GaBAsSb in Pmm2 by r2SCAN+D4 (remark: doubtful) => electronic density of states near the Fermi level (within about 0.2 eV) 0.035 states/eV per atom
tin niobate in R3 by MACE-MPA-0 (machine-learned potential) => E_f -2.44 eV/atom
tantalum disilicide in P6/mmm by DFT (LDA) => electronic density of states at the Fermi level N(EF) 0.409 states/eV per atom, average vF 8.801 10⁵ m/s
LiC in Immm by DFT-PBEsol => calculated min. direct gap 3.425 eV
ordered Ge2.5Si0.5N4 in F-43m, -1% biaxial strain in the (001) plane by HSE06@PBE => calculated band gap 3.10 eV
NaCuSe in P4/nmm by RPBE => mean atomic volume 20.7 Å³/atom; vs experiment: volume 19.11 Å³/atom (diffraction)
Al2Cu in P4/mmm by RPBE (remark: doubtful) => average vF 9.878 10⁵ m/s
Sn3Ge4Se7 in C2/m by PET-OMat-S (machine-learned potential) => lowest ω_opt(Γ) (< 0 if imaginary) -81.50 cm^-1
cadmium(II) iodide, atomically thin sheet, +0.8% biaxial strain in its plane by DFT-PBEsol => ⟨dNN⟩ 2.983 Å, vertical height h between the lowest and highest atoms 3.381 Å, smallest first-neighbour distance of iodine 2.983 Å, largest I–ligand distance in the first coordination shell 2.983 Å
zinc-blende ZnS, -1.2% biaxial strain in the (001) plane by DFT (LDA) (remark: without LO-TO splitting) => top zone-centre optical mode 303 cm^-1; vs experiment: unstrained ZnS (F-43m): highest zone-centre phonon 277.5 cm⁻¹ (16 K, Raman scattering)
zinc-blende InP in F-43m, +1.2% shear strain between [110] and [001] by PET-OMAD-S (machine-learned potential) => lowest ω_opt(Γ) (< 0 if imaginary) 294.2 cm^-1
Ba6SiGeO10 in I-42m by DFT-PBEsol => mean atomic volume 16.8 Å³/atom
AgCrSeTe in R3m, +3% biaxial strain in the (0001) plane, other dimensions held by DFT-PBEsol => total magnetic moment per atom 0.75 μB/atom
CsPbI3 in P4/mbm, +2% biaxial strain in the (001) plane by PET-MAD-S 1.6+D3(BJ) (machine-learned potential) => mean atomic volume 49.6 Å³/atom; vs experiment: unstrained CsPbI3 (Pnma): volume 44.51 Å³/atom (295 K, diffraction)
NbWS3Se in P3m1 by GFN1-xTB (tight binding) => electronic density of states near the Fermi level (within about 0.2 eV) 0.771 states/eV per atom
ordered Si0.5Ge0.5 in Cm, +3% uniaxial strain along [100] by HSE06@PBE => calculated min. direct gap 0.762 eV
Ba3V2O7 in I4/mmm by SevenNet-0 (machine-learned potential) => mean atomic volume 14.7 Å³/atom
hexagonal Na3P in P63/mmc by DFT-HSE06 => calculated min. direct gap 1.110 eV
RuNbO4 in Cmmm, +2.4% biaxial strain in the (100) plane by MACE-MPA-0 (machine-learned potential) => mean atomic volume 12.0 Å³/atom
CeLaZn4 in Imm2 by MACE-MPA-0 (machine-learned potential) => lowest ω_opt(Γ) (< 0 if imaginary) 54.92 cm^-1
Co2GeSi in Pmn21 by DFT-PBE => electronic density of states near the Fermi level (within about 0.2 eV) 0.528 states/eV per atom, spin polarization near EF -24.13 %, maximum spin magnetic moment on a single atom 0.368 μB
PdNiGeSi in Pmm2, at 3 GPa by DFT-PBE => calculated band gap 0.00 eV
ordered SnS0.6Se1.4 in Cm, +1.2% shear strain between [010] and [100] by PBE+D3(BJ) => total energy per atom referenced to zero strain 0.362 meV/atom, shear stress σs 0.398 GPa
Zr5C2N3 in R-3m by DFT-PBEsol (remark: doubtful) => electronic density of states near the Fermi level (within about 0.2 eV) 0.249 states/eV per atom